r2SCAN meta-GGA predicts that tetragonal Ca4Zn2N2BiSb (P4/mmm, tetragonal) (ordered P4/mmm structure with 0% unlike-atom pairs) has a volume of 20.5 Å³ per atom.
PET-MAD-S 1.6 (machine-learned potential) predicts that orthorhombic intermetallic ZrTiIr (Imma, orthorhombic) (under biaxial strain of -1% in the (001) plane) has a volume of 17.7 Å³ per atom.
AM05 gives tetragonal Yb2PdPtSb2 (ytterbium palladium platinum antimonide) (P-4m2, tetragonal) (remark: doubtful: it includes the strain energy of another functional's geometry) an energy of formation of -0.94 eV per atom.
BEEF-vdW predicts that rhombohedral lithium ytterbium oxide (LiYbO2) (R-3m, rhombohedral) has a volume of 11.8 Å³ per atom.
r2SCAN+rVV10 predicts that triclinic intermetallic Nb3VAu2 (P1, triclinic) has a volume of 16.7 Å³ per atom.
rSCAN gives monoclinic intermetallic Ag4Sn (C2/m, monoclinic) (remark: doubtful) a density of states within about 0.2 eV of the Fermi level of 0.248 states/eV per atom.
HSE06 hybrid DFT predicts that orthorhombic Ba3C (barium carbide) (Cmme, orthorhombic) has a lowest optical phonon at the zone centre (negative if imaginary) of -29.59 cm⁻¹.
PET-OMAD-S (machine-learned potential) predicts that rhombohedral Ga3AlBN5 (R3m, rhombohedral) has a lowest optical phonon at the zone centre (negative if imaginary) of 88.10 cm⁻¹.
r2SCAN meta-GGA gives orthorhombic Pt6GeSi2 (Fmmm, orthorhombic) (under biaxial strain of +0.8% in the (001) plane) a density of states within about 0.2 eV of the Fermi level of 0.247 states/eV per atom, an energy relative to the unstrained cell of 2.609 meV/atom and a mean in-plane stress, positive in tension of 3.367 GPa.
GGA-PBEsol predicts that orthorhombic SnGe2SiO8 (Cmmm, orthorhombic) has a mean electron mass of 0.25 electron masses.
r2SCAN meta-GGA gives rhombohedral La2MnFeO6 (lanthanum manganese iron oxide) (R-3, rhombohedral) a net moment of 0.71 μB per atom.
GGA-PBEsol gives RbNaPb2Sb2 (P3m1) an energy of formation of -0.23 eV per atom.
r2SCAN meta-GGA gives tetragonal intermetallic CrCoAl (I4mm, tetragonal) a bulk modulus of 212 GPa.
PBEsol+DMFT predicts that rhombohedral intermetallic CrFeCo4Al2 (R-3m, rhombohedral) has a computed band gap of 0.00 eV.
MS-PBEl gives tetragonal ErPtSb (erbium platinum antimonide) (P4_2/mmc, tetragonal) a net moment of 0.89 μB per atom.
In the lab, TiSi2 (Fddd) shows a band gap of 0 eV (a metal, no gap). r2SCAN meta-GGA predicts that TiSi2 (Cmmm) has a computed band gap of 0.00 eV.
HSE06+D3(BJ) predicts that trigonal VSn4S6Se4 (P3m1, trigonal) has a net moment of 0.07 μB per atom.
PET-MAD-S 1.6 (machine-learned potential) gives rhombohedral B3Al5As3P5 (R3m, rhombohedral) (remark: without LO-TO splitting) a top optical phonon of 702 cm⁻¹.
HSE06 hybrid DFT gives orthorhombic BaSrCuO2F2 (Cmcm, orthorhombic) a computed band gap of 0.00 eV.
PET-OMat-S (machine-learned potential) gives trigonal Co6PtGe4 (cobalt platinum germanide) (P3m1, trigonal) (under biaxial strain of +3% in the (0001) plane) an energy relative to the unstrained cell of 16.92 meV/atom and a mean in-plane stress, positive in tension of 6.669 GPa.
r2SCAN+SOC gives monoclinic intermetallic YAg5 (C2/m, monoclinic) (in the ScAg5 lattice) a density of states within about 0.2 eV of the Fermi level of 0.419 states/eV per atom.
MS2 gives trigonal Tl6OSe2 (P-3m1, trigonal) a mean electron mass of 0.19 electron masses.
HSE06 hybrid DFT gives cubic CaInBr6 (calcium indium bromide) (Fm-3m, cubic) (remark: doubtful: it includes the strain energy of another functional's geometry) an energy of formation of -1.07 eV per atom.
MACE-MPA-0 (machine-learned potential) predicts that tetragonal intermetallic Hf2Sn (I4/mmm, tetragonal) (under biaxial strain of -1.5% in the (001) plane) has a volume of 21.3 Å³ per atom.